DFT results

coesite (silica) by rigid-ion Morse (force field) -> V/N 11.6 Å³/atom; vs measured: volume 11.45 Å³/atom (diffraction)
MgAgN (F-43m) by LAK -> V/N 14.2 Å³/atom
Ge2SbAuTe5 (P3m1), under biaxial strain of +1% in the (0001) plane by DFT (PBE) -> D(E) averaged from about 0.2 eV below to about 0.2 eV above EF 0.665 states/eV per atom, energy relative to the unstrained structure 0.895 meV atom⁻¹, average in-plane normal stress (+ tensile, − compressive) 0.479 GPa
WVO4 (I-4m2), Imm2 starting structure by DFT (PBE) -> ρ 6.778 g cm⁻³, average nearest-neighbor distance 1.966 Å, lattice constant a 3.912 Å, unit-cell parameter c 9.565 Å, minimum pair distance r_min around W sites 1.947 Å
Ga3Al2Sb3Bi2 (R3m), under biaxial strain of +2% in the (0001) plane by DFT (PBEsol) -> out-of-plane strain ε⊥ for the (0001) orientation -1.049 %
Na2WS4 (Fd-3m) by DFT (PBE) -> V/N 25.2 Å³/atom
CrTaSe2Te2 (P-6m2) by rVV10 (remark: not the ground state) -> theoretical bandgap energy 0.00 eV
indium monotelluride, 2D sheet by DFT (PBEsol) -> theoretical bandgap energy 1.28 eV
Ag2CuPb (Pmn21) by PET-OMAD-S (machine-learned potential) -> isotropic shear modulus μ (Hill approximation) 22.45 GPa, Hill Young's modulus EH 61.23 GPa, Poisson's ratio from the Hill-averaged bulk and shear moduli 0.364, longitudinal wave speed cL in a polycrystal 3.072 km/s, polycrystalline shear wave velocity 1.421 km/s, ΘD (elastic) 181.3 K
selenium (P3_121) by r2SCAN+rVV10 (remark: doubtful: it relaxed to a cell whose proportions differ from the given one's by over 8%) -> ΘD (elastic) 170.0 K; vs measured: Debye temperature 150 K (hexagonal, determined at low temperature)
Li2TaNbAs2Cl2 (P-6m2) by optB88-vdW -> theoretical bandgap energy 0.00 eV
SrHfRu4Si4 (C2/m), under biaxial strain of +0.8% in the (010) plane by PET-MAD-S 1.6 (machine-learned potential) -> energy relative to the unstrained structure 1.540 meV atom⁻¹, average in-plane normal stress (+ tensile, − compressive) 1.921 GPa
InGa2Al2As5 (Cm) by HSE06@PBE -> theoretical min. direct gap 1.495 eV
InSb (Immm) by PET-OMat-S (machine-learned potential) -> V/N 28.2 Å³/atom; vs measured: InSb (F-43m): volume 33.98 Å³/atom (diffraction)
LaScS3 (Pnma), under biaxial strain of -2.25% in the (010) plane by DFT (PBEsol) -> V/N 21.4 Å³/atom
GeSiCSn (Pmm2) by SevenNet-0 (machine-learned potential) (remark: doubtful: it relaxed to a cell whose proportions differ from the given one's by over 8%) -> V/N 17.9 Å³/atom
indium arsenide by r2SCAN+D4 (remark: doubtful: the gap is so narrow that the bands may be crossed or inverted) -> theoretical bandgap energy 0.14 eV; vs measured: band gap 0.36 eV (zinc blende)
Sn2CSi (P3m1), +2.4% uniaxial strain along [0001], other dimensions held by DFT (PBEsol) -> D(E) averaged from about 0.2 eV below to about 0.2 eV above EF 0.212 states/eV per atom, average band velocity magnitude at EF 4.247 10⁵ m/s, energy relative to the unstrained structure 6.604 meV atom⁻¹, longitudinal stress in uniaxial tension (+) or compression (−) 4.043 GPa
Ti2WGe6 (C222), -3% biaxial strain in the (001) plane by r2SCAN meta-GGA -> lattice constant a 4.744 Å, lattice parameter b 8.224 Å, unit-cell parameter c 6.769 Å, ρ 8.996 g cm⁻³, average nearest-neighbor distance 2.631 Å, min. W–1NN distance 2.653 Å
FePtNi2 (P2/m) by DFT (PBEsol) -> avg. NN distance at the Fe site (12 neighbors) 2.570 Å
WPN3 (Amm2), under biaxial strain of +2% in the (010) plane by PET-OMAD-S (machine-learned potential) -> energy relative to the unstrained structure 14.13 meV atom⁻¹, average in-plane normal stress (+ tensile, − compressive) 8.350 GPa
AlBP2 (P3m1) by r2SCAN meta-GGA -> hole eff. mass (directional harmonic avg.) 0.430 mₑ
layered hexagonal AlN (P63/mmc), +1.5% biaxial strain in the (10-10) plane, other dimensions held by HSE06@PBE -> theoretical min. direct gap 4.237 eV; vs measured: AlN (F-43m): smallest direct gap 5.93 eV (film, spectroscopic ellipsometry)
wurtzite MgO (P63mc), +3% biaxial strain in the (11-20) plane by DFT (PBEsol) -> frequency of the lowest Γ-point optical mode (negative values denote imaginary frequencies) 172.5 1/cm, average high-frequency dielectric constant 3.041; vs measured: unstrained MgO (Fm-3m): electronic permittivity 3.01